Simulation summary

Within rev-vdW-DF2, HfZrV2Se8 (space group P2/m) is found to have a mean atomic volume of 22 Å3/atom.
Within EV93, LiY₂RuO₆ (space group P2₁/c) is found to have a highest spin moment of any atom of 1.985 μ_B.
Within PBEsol, CsKMgPb (space group Amm2) is found to have a compression modulus of 12 GPa.
Within PBEsol, CoPdSn₆ (space group R3̄) is found to have a density of 7.860 g/cm³, an average nearest-neighbor distance of 2.505 Å, a lattice constant a of 6.078 Å, a lattice parameter c of 17.39 Å and an avg. NN distance at the Pd site (6 neighbors) of 2.665 Å.
C4H7I2NSe2 (space group Cc) was studied in r2SCAN, where its εs equals 5.
Within MACE-MPA-0 (machine-learned potential), Ni₄Ag₃In₃ (space group P2/m) is found to have a mean atomic volume of 17 Å3/atom.
Within r2SCAN, Co₅Ni₃ (space group Cmmm) (uniaxial [100] strain of +2.25%) is found to have a density of states within about 0.2 eV of the Fermi energy of 0.856 states/eV per atom, a spin polarization ratio near the Fermi energy of -69.44 %, a highest spin moment of any atom of 1.939 μ_B, an energy difference ΔE with respect to the unstrained lattice of 0.988 meV per atom and a uniaxial stress (tension positive) of 1.711 GPa.
Within vdW-DF, NbReSe4 (space group Pm) is found to have a calculated VBM–CBM gap of 0.6 eV.
MoCoCu₂ (space group P4/mmm) was studied in MACE-MPA-0 (machine-learned potential) (remark: without LO-TO splitting), where its highest optical phonon frequency at Γ equals 238 cm-1.
Within G0W0+BSE, 4H-zinc sulfide is found to have a reflectance at 589 nm of 19.10 % and an index of refraction n for 589 nm light of 2.553. When ZnS (phase not stated) is measured, the refractive index is 2.36 (at 600 nm).
post-perovskite ferric oxide (space group Cmcm) was studied in PET-OMat-S (machine-learned potential), where its mean atomic volume equals 10 Å3/atom. Experiment gives Fe2O3 (R-3c) a volume of 10.09 Å³/atom (diffraction).
CdBiSeS (space group R3m) was studied in HSE06, where its calculated VBM–CBM gap equals 0.0 eV.
Fe₇Mn (space group Pmmm) was studied in PBEsol (remark: without LO-TO splitting), where its highest optical phonon frequency at Γ equals 340 cm-1.
Ba₄Zr₃Se₁₀ (space group I4/mmm) was studied in SevenNet-l3i5 (machine-learned potential), where its mean atomic volume equals 31 Å3/atom.
Within WC, Pt₅CuP (space group P4/mmm) is found to have a density of states within about 0.2 eV of the Fermi energy of 0.777 states/eV per atom.
Within r2SCAN, CdO (space group Fm-3m) is found to have a mean atomic volume of 13 Å3/atom. Experiment gives it a volume of 12.94 Å³/atom (diffraction).
CrCo₂Sn (space group Fm3̄m) was studied in PBEsol, where its compression modulus equals 200 GPa.
zinc telluride (space group P6₄22) was studied in PBEsol, where its lattice constant a equals 4.266 Å, its lattice parameter c equals 9.575 Å, its density equals 6.371 g/cm³ and its average nearest-neighbor distance equals 2.664 Å. In experiments on ZnTe (cubic, F-43m), the density is 5.636 g/cm³ (single crystal, 298 K).
Within PET-MAD-S 1.6 (machine-learned potential), γ''-NbNi3 (space group I4/mmm) (+1.5% biaxial strain in the (001) plane, other dimensions held) is found to have an energy difference ΔE with respect to the unstrained lattice of 7.779 meV per atom and a mean in-plane normal stress in the tension-positive convention of 6.700 GPa.
Within LDA, Hf₂Sn₃S₄Se₆ (space group P3m1) (under biaxial strain of +0.75% in the (0001) plane) is found to have an average electron effective mass of 0.52 m₀.
Within SOGGA11, C₆H₄N₂Se (space group P2₁/c) (P = 6 GPa) (remark: doubtful: the result may have an error that comes from the set-up or the analysis) is found to have an average electron effective mass of 3.68 m₀.
GdKSe₂ (space group R3̄m) (cell parameters taken from GdTlSe₂) was studied in PBEsol, where its second-order elastic constant C44 equals 25.14 GPa, its highest spin moment of any atom equals 6.776 μ_B, its VRH Poisson's ratio equals 0.250, its aggregate compressional wave velocity VP equals 3.748 km s⁻¹, its aggregate shear-wave velocity VS equals 2.164 km s⁻¹ and its Debye temperature from elastic wave velocities equals 234.7 K.
Within HSE06, K3CuS2 (space group I41/amd) (remark: doubtful) is found to have a mh* (harmonic average over directions) of 2.359 m₀.
Within r2SCAN+rVV10, titanium disulfide (space group P6₃mc) is found to have a Hill shear modulus of 25.73 GPa, a polycrystalline Young's modulus (Hill) of 64.19 GPa, a second-order elastic constant C11 of 156.7 GPa, a second-order elastic constant C12 of 32.12 GPa and a second-order elastic constant C13 of 10.29 GPa.